First-principles data

## B2NAs [C2/m], (010)-oriented surface, 6.6-Å-thick slab
r²SCAN results
electron affinity χ: 4.78 eV

## Th2Cu [I4/mcm], (101)-oriented surface, 6.7-Å-thick slab
GGA-PBEsol results
vacuum work function: 3.30 eV

## CePd2Ga2 [P4/nmm], (100)-oriented surface, 8.4-Å-thick slab
GGA-PBEsol results
magnetic moment per atom: 0.14 Bohr magnetons per atom

## LaLuAl2O6 [R3]
vdW-DF-C09 results
electron effective mass m*: 2.18 m_e

## Zr3HfO8 [Amm2], neutral O-site vacancy (site 3 of 6), 24-atom cell, chemical potentials of the pure elements
GGA-PBEsol results
formation enthalpy: 6.00 eV

## MgZn2O3 [P3m1], neutral Mg-site vacancy (site 2 of 2), 36-atom host supercell
revPBE results
remark: doubtful: the moment doesn't fit the electron count, so bands are partly filled on this k-mesh
cell spin magnetic moment: 1.778 μB
highest spin magnetic moment among all atomic sites: 0.343 μB

## FeNiAs4 [R-3m], Co substituting for Fe, 1 in every 4 substituted
GGA-PBEsol results
unit-cell parameter a: 4.076 angstrom
c: 19.57 angstrom
doped-site bond distance d_avg, averaged over the 8 nearest neighbours: 2.471 angstrom
relative change in volume per atom: 0.205 %

## C54 TiGe2 [Fddd], (001) surface, 10.9 Å film
GGA-PBEsol results
vacuum work function: 4.11 eV

## CdZn2Se3 [P3m1], (11-20)-oriented surface, 8.1-Å-thick slab
Stillinger-Weber (force field) results
specific surface energy: 0.86 J/m²

## HfGa2 [I4_1/amd]
GGA-PBEsol results
volume: 16.9 Å^3/atom
measured: volume = 17.36 Å³/atom (diffraction)

## RuCuAl4 [P4/mmm]
r²SCAN results
remark: doubtful: it includes the strain energy of another functional's geometry
formation energy per atom: -0.32 eV/atom

## VNbC2 [P-6m2], neutral Nb-site vacancy, 36-atom cell, chemical potentials of the pure elements
MACE-MPA-0 (machine-learned potential) results
formation enthalpy: 3.62 eV

## EuGe2-type CaSi2, (11-20)-oriented surface, 5.8-Å-thick slab
GGA-PBEsol results
remark: doubtful: it includes the strain energy of another functional's geometry
specific surface energy: 0.97 J/m²

## Al2CTe [R3m], (11-20)-oriented surface, 9.1-Å-thick slab
GGA-PBEsol results
IP: 4.46 eV

## Ir2ZnB2 [I4/mmm], (101)-oriented surface, 11.6-Å-thick slab
GGA-PBE results
vacuum work function: 4.58 eV

## CuAu-ordered AgInSe2 [P-4m2]
GGA-PBEsol results
theoretical electronic gap between occupied and empty levels: 0.000 eV

## NiCu2 [I4/mmm], (001)-oriented surface, 15.8-Å-thick slab
PW91 results
specific surface energy: 1.84 J/m²

## Sn2SiGeSe4S4, 2D sheet
LDA results
remark: doubtful: it includes the strain energy of another functional's geometry
formation energy per atom: -0.33 eV/atom

## Hg2SeTe [P3m1]
GGA-PBE results
remark: doubtful: it includes the strain energy of another functional's geometry
formation energy per atom: -0.19 eV/atom

## SnGeSeTe [R3m], neutral Ge-on-Te antisite defect, 28-atom host supercell
GGA-PBEsol results
mean outward relaxation of the nearest neighbours around the defect: -0.288 angstrom
displacement d_max of the most displaced host atom: 0.288 angstrom

## FeSi-type PtAl, (001)-oriented surface, 7.4-Å-thick slab
GGA-PBE results
average DOS within approximately ±0.2 eV of the Fermi level: 0.351 states/eV per atom

## MgHg2ZnS4 [P3m1]
GGA-PBEsol results
unit-cell parameter a: 4.020 angstrom
c: 13.21 angstrom
ρ: 5.560 g cm⁻³
mean nearest-neighbour (NN) spacing: 2.429 angstrom
Hg–neighbour distance averaged over the 4 closest atoms: 2.525 angstrom

## W3MoSi8 [Cmmm], neutral Mo-on-W antisite defect (site 1 of 2), 36-atom cell, chemical potentials of the pure elements
GGA-PBE results
formation enthalpy: -0.47 eV

## mohite (Cu2SnS3), (010)-oriented surface, 17.1-Å-thick slab
GGA-PBEsol results
electron affinity χ: 4.91 eV